Simulation summary

Within PBEsol ΔSCF, scaled to measurement, monoclinic AcNaN2H2 (space group Cm, no. 8) is found to have an E_abs(Ce³⁺, lowest 4f→5d) of 2.55 eV.

trigonal CsNb6O11B2 (space group P-3m1, no. 164) was studied in r2SCAN, where its incompressibility equals 66 GPa.